Within DFT (PBE), the S-Al₂CuMg(0 0 1) surface (slab thickness = 3.6 Å) is found to have a DOS within ~0.2 eV of EF of 0.823 states/eV per atom.
Within r2SCAN meta-GGA, MnCoP [Pnma] is found to have a DOS within ~0.4 eV of EF of 0.317 states/eV per atom, a spin polarization near EF of -26.97 % and a maximum local spin moment of 3.083 μ_B.
Within DFT (PBE), Sn_Ga (site 1 of 3) in ordered Ta₁.₅Nb₁.₅Ga₂ [Amm2, #38] (dopant: Sn, 12.5%) is found to have a DOS within ~0.4 eV of EF of 0.402 states/eV per atom.
Within DFT (PBEsol), Ba2TiPbO6 [Fm-3m] is found to have a calculated widest gap in the density of states around EF of 1.497 eV and a calculated E_gap (HOMO-LUMO) of 1.497 eV.
Ta₂O₅ [C2/m, #12] was studied in DFT (PBEsol), where its atomic volume equals 13.3 Å^3/atom. In experiments on Ta2O5 (Pmmm), the volume is 12.73 Å³/atom (diffraction).
Within PBEsol+U, MnNaF₄ [P2₁/c, #14] is found to have a maximum local spin moment of 3.781 μ_B. Experiment gives it an ordered moment of 3.52 μB (for Mn, at a low temperature, by neutron diffraction, on a powder).
the BiLiO₃(11-20) surface [R-3c, #167] (slab thickness = 10.9 Å) was studied in PET-MAD-S 1.6 (machine-learned potential), where its surface energy equals 1.20 J/m2.
NbTiSi₄ [F222, #22] was studied in DFT (PBEsol), where its lattice constant a equals 4.783 Å, its lattice parameter b equals 8.258 Å and its lattice parameter c equals 8.567 Å.